[DFT-PBEsol] Sn₄CuPdNi₂ (space group P-3m1): K0 = 118 GPa
[PET-OMAD-S (machine-learned potential)] CaLiBN₂ (space group I-4m2): ΔHf = -1.03 eV per atom
[SCAN+rVV10] ScSn2TaO6 (space group Fm-3m): reflectivity at 589 nm = 24.78 %, n(589 nm) = 2.982, extinction coefficient k at 589 nm = 0.018, n(193 nm) = 1.996, extinction coefficient k at 193 nm = 2.231
[PET-OMAD-S+D3(BJ) (machine-learned potential)] Ga2Al2PSb3 (space group P1), P1 order with 50% unlike pairs: volume per atom = 25.5 A^3/atom
[DFT-PBEsol] Co₄FeV₃ (space group I4/mmm): cell parameter a = 3.535 Å, c-axis lattice parameter = 13.95 Å, ρ = 8.469 g cm⁻³, average nearest-neighbor distance ⟨dNN⟩ = 2.458 Å, shortest Co nearest-neighbour distance = 2.449 Å, distance from Co to its farthest first-shell neighbor = 2.549 Å
[PBE0] 4H-zinc monosulfide, strained +5.4% in shear between [0001] and [1-100]: calculated energy gap = 3.84 eV; vs measured: unstrained ZnS (4H, P63mc): band gap = 3.85 eV
[DFT-PBEsol] Li₂MgSiS₄ (space group I-42m): volume per atom = 19.7 A^3/atom
[PET-MAD-S 1.6 (machine-learned potential)] Nb₄Ta₅ (space group I4/mmm), under uniaxial strain of -3% in the [001] direction: volume per atom = 18.1 A^3/atom
[DFT-PBEsol] MnRhGa (space group Pnma) (remark: not the ground state): lowest zone-center optical phonon frequency (negative if imaginary) = 65.59 cm^-1
[DD-RSH-CAM] C₁₂H₁₀Br₂CdN₂O₄ (space group P-1): calculated energy gap = 5.24 eV
[PET-OMAD-S (machine-learned potential)] CdMgTe₂ (space group Amm2), under uniaxial strain of +3% in the [010] direction: total energy per atom referenced to zero strain = 2.289 meV/atom, applied uniaxial stress (σ > 0 for tension) = 0.692 GPa
[DFT-r2SCAN] Sn₃CoSc₃Ge₂ (space group P-62m): N(E) within ~0.2 eV of EF = 0.808 states/eV per atom
[PET-OMat-S (machine-learned potential)] AlAg₄Sc₅ (space group P4/mmm): polycrystalline shear modulus in the Voigt-Reuss-Hill approximation = 26.41 GPa, modulus of elasticity (Hill average) = 71.16 GPa, elastic stiffness c11 = 92.26 GPa, elastic stiffness c12 = 70.19 GPa, elastic stiffness c13 = 70.86 GPa, elastic stiffness c33 = 89.38 GPa
[LAK] CaSrS₂O₈ (space group R-3): electron band mass = 0.48 m_0
[PET-OMat-S (machine-learned potential)] Zn₂AgMgS₄ (space group Ama2): polycrystalline shear modulus in the Voigt-Reuss-Hill approximation = 15.30 GPa, modulus of elasticity (Hill average) = 42.34 GPa, ν (Hill average) = 0.383, speed of sound (longitudinal, polycrystalline) = 4.652 km/s, transverse acoustic velocity vT in polycrystalline form = 2.023 km/s, elastic Debye temperature θD = 243.8 K
[DFT-r2SCAN] AlZr₂O (space group P6₃/mmc), lattice fixed to that of Ti₂AlO: N(E) within ~0.2 eV of EF = 0.457 states/eV per atom, polycrystalline shear modulus in the Voigt-Reuss-Hill approximation = 126.5 GPa, modulus of elasticity (Hill average) = 336.6 GPa, elastic stiffness c11 = 433.7 GPa, elastic stiffness c12 = 228.3 GPa, elastic stiffness c13 = 303.1 GPa
[PET-OMat-S (machine-learned potential)] CuCo₉Fe₂ (space group P4/mmm): volume per atom = 11.1 A^3/atom
[DFT-r2SCAN] Pt₈Ti (space group I4/mmm), under uniaxial strain of -1% in the [001] direction: volume per atom = 15.2 A^3/atom; vs measured: unstrained Pt8Ti (I4/mmm): volume = 14.96 Å³/atom (diffraction)
[DFT-HSE06] RbKC2O2 (space group Cmcm), +1.5% uniaxial strain along [010]: electron band mass = 0.62 m_0
[DFT-PBEsol] Ni₄Pd₃Mn (space group I4/mmm): lowest zone-center optical phonon frequency (negative if imaginary) = 120.0 cm^-1
[GAM] Mn₃S₂Te (space group P6₃mc): total magnetic moment per atom = 2.50 μ_B/atom
[DFT-HSE06] Ga8P7Sb (space group I-42m), on the lattice of Ga8As7Sb: calculated smallest direct gap = 1.397 eV
[DFT-HSE06] Li₂MgSiTe₄ (space group I-42m) (remark: doubtful: it includes the strain energy of another functional's geometry): ΔHf = -0.73 eV per atom
[DFT-PBEsol] HfAu₃NaTe₄ (space group P-43m), (001) plane strained biaxially by +3.6%, remaining dimensions unchanged: electron band mass = 0.11 m_0